Compound & Space group & System & Functional & Remark & Result & observed \\
\hline
Co5Ga6 & Immm & - & r²SCAN & - & longest distance from Ga to its first shell of neighbours 2.985 Å & - \\
BaC$_2$MgN$_4$ & R$\bar{3}$m & - & GGA-PBEsol & - & lowest optical phonon at the zone centre (negative if imaginary) 32.28 cm⁻¹; mean electronic relative permittivity 3.732; long-wavelength refractive index (mean over directions) 1.932; birefringence (extraordinary less ordinary index) 0.598 & - \\
divanadium phosphide & Pnma & - & GGA-PBEsol & - & volume 12.4 Å³/atom & - \\
corundum-type vanadium(III) oxide & - & - & WC & - & calculated band gap 0.00 eV & V2O3 (phase not stated): band gap = 0.6 eV (approximate, insulating phase below about 150 K) \\
Cd$_2$F$_6$Mg & P$\bar{3}$1m & - & DFT-LDA & doubtful: it relaxed to a cell whose proportions differ from the given one's by over 8% & formation energy -2.96 eV/atom & - \\
CuFeTa$_2$ & P4/mmm & on the lattice of Hf2FeCu & AM05 & - & density of states within about 0.2 eV of the Fermi level 0.803 states/eV per atom; spin polarisation near the Fermi level 38.25 %; largest spin moment on one atom 1.256 μB & - \\
perovskite cadmium metastannate & - & - & GGA-PBEsol & - & calculated band gap 0.83 eV & band gap = 3.0 eV (powder) \\
V2FeNi3 & P4/mmm & - & GGA-PBEsol & - & bulk modulus 221 GPa & - \\
LaCoGa6 & P4/mmm & - & HSE03 & without LO-TO splitting & highest zone-center phonon frequency 260 cm-1 & - \\
Li8SnPbO8 & Amm2 & - & DFT-LDA & - & mean electron effective mass 0.54 m_e & - \\
Pt$_4$Si$_4$TiZr$_2$ & Immm & -2.4% uniaxial strain along [010] & r²SCAN & - & longest distance from Si to its first shell of neighbours 3.024 Å; mean transverse strain 0.719 % & - \\
CoGaNi$_2$ & P4/mmm & - & GGA-PBEsol & - & volume 11.0 Å³/atom & - \\
CoNi$_6$Zr & P4/mmm & - & HSE & - & calculated band gap 0.00 eV & - \\
C$_6$HfNbSi$_4$ & Cm & - & MS2 & - & density of states within about 0.4 eV of the Fermi level 0.298 states/eV per atom & - \\
C$_{12}$H$_{12}$N$_2$Te$_2$ & P$\bar{1}$ & at 1.5 GPa & HSE06+D3 & - & calculated band gap 2.07 eV & - \\
BGa$_3$N$_2$P$_2$ & Pm & on the lattice of Ga3BN2As2 & HSE & - & calculated band gap 0.00 eV & - \\